DFT results

According to optB88-vdW, ytterbium monotelluride (YbTe) (Fm-3m, #225) (remark: the same as its TO mode, since it is a metal in this method) has a zone-centre longitudinal optic mode frequency of 115 cm^-1. Measurements on it find a zone-centre LO phonon of 145 cm⁻¹ (IR).
According to PBE, rutile-type zinc difluoride has an atomic volume of 12 A^3/atom. In the lab, ZnF2 (P42/mnm) shows a volume of 11.56 Å³/atom (diffraction).